DFT results

At the r2SCAN level, Pt10PbSi [Pmmm] shows an elastic Debye temperature of 196.9 K.
At the r2SCAN level, cubic BiAgRb₂F₆ [Fm3̄m] shows a median energy of the optical transitions of 9.287 eV.
According to HSE06, AgGaS2 [P3m1] (-1.5% uniaxial strain along [11-20]) has a theoretical band gap of 1.6 eV. Experiment gives unstrained AgGaS2 (chalcopyrite, I-42d) a band gap of 2.55 eV.
According to SCAN+rVV10, tetragonal MnGe₄S₅ [I4] (opposite spins on successive (101) layers) has a largest spin moment on one atom of 4.301 μB.
According to PBEsol, TiNbInC [P-3m1] (on the lattice of HfNbInC) has an elastic constant C33 of 194.8 GPa, an elastic constant C44 of 79.00 GPa, a Poisson's ratio (Hill average) of 0.174, a longitudinal speed of sound in a polycrystal of 5.662 km/s, a transverse speed of sound in a polycrystal of 3.555 km/s and an elastic Debye temperature of 459.6 K.
According to LDA, hexagonal HfSi₂ [P6₂22] has a volume of 15 Å³/atom. When HfSi2 (Cmcm) is measured, the volume is 16.23 Å³/atom (diffraction).
According to HSE06+BSE, trigonal MoLiRbO₄ [P31c] (+1% (0001) biaxial strain, out-of-plane dimension fixed) has a binding energy of the lowest direct exciton of 3.227 eV, an energy of the lowest bright exciton of 4.160 eV and a refractive index at 589 nm with excitons of 1.714.
According to HSE06, orthorhombic CuMn₅Ge₂ [Amm2] (uniaxial strain ∥ [010]: -3%, transverse dimensions constant) has a net magnetic moment of 2.4 μB/atom.
According to r2SCAN, hexagonal MoNb₃N₄ [P6̄m2] (+1.5% (0001) biaxial strain, out-of-plane dimension fixed) has a theoretical band gap of 0.0 eV.
At the GFN1-xTB (tight binding) level, tetragonal GaAl₄As₅ [I4̄] (remark: without LO-TO splitting) shows a highest zone-center phonon frequency of 341 cm-1.
According to PET-OMAD-S+D3(BJ) (machine-learned potential), monoclinic TeBr₃ [Cm] has a volume of 30 Å³/atom.
According to PET-OMat-S (machine-learned potential), tetragonal Sn₂AgNi₄Sb [I4/mmm] has a lowest optical phonon at the zone centre (negative if imaginary) of -91.94 cm⁻¹.
At the PBEsol level, trigonal Zn₃Cd₃S₂Se₄ [P3m1] shows an elastic Debye temperature of 228.8 K.
At the LDA level, δ-Cr shows a theoretical band gap of 0.0 eV. In experiments on Cr (bcc, Im-3m), the band gap is 0 eV (a metal, no gap).
According to HSE06, tetragonal W₂Ni₂Si₃Ge [P4mm] has a theoretical band gap of 0.0 eV.
At the PBEsol level, tetragonal CoRh₅ [P4/mmm] (uniaxial strain ∥ [001]: -3%, transverse dimensions constant) shows a net magnetic moment of 0.0 μB/atom.
According to r2SCAN-L, Hf2Cu2GeSiSb2 [P-4m2] has a volume of 18 Å³/atom.
At the WC level, hexagonal Pt₂Si₃ [P6₃/mmc] (uniaxial strain ∥ [112̄0]: +1%, transverse dimensions constant) shows a density of states within about 0.2 eV of the Fermi level of 0.298 states/eV per atom.
At the rVV10 level, monoclinic CuNi₂S₆ [C2/m] (remark: without LO-TO splitting) shows a highest zone-center phonon frequency of 442 cm-1.
According to PBEsol, Fe3Ni5 [R-3m] (at 2.5 GPa) has a density of states within about 0.2 eV of the Fermi level of 0.890 states/eV per atom, a spin polarisation near the Fermi level of -44.80 % and a largest spin moment on one atom of 2.454 μB.
According to HSE12s, antiperovskite SnCa₃O [Pm3̄m] has a theoretical smallest direct gap of 0.399 eV.
At the SCAN level, body-centered cubic Au shows a volume of 17 Å³/atom. In experiments on Au (Fm-3m), the volume is 16.96 Å³/atom (diffraction).
At the PBEsol level, LaFeSnN [P4/nmm] (spins ferromagnetic) shows a density of states within about 0.4 eV of the Fermi level of 0.463 states/eV per atom, a spin polarisation near the Fermi level of -22.56 % and a largest spin moment on one atom of 2.162 μB.
At the r2SCAN+SOC level, Zr3Ti3Ta2N2 [Fmmm] (remark: doubtful: it includes the strain energy of another functional's geometry) shows a formation energy of -0.8 eV/atom.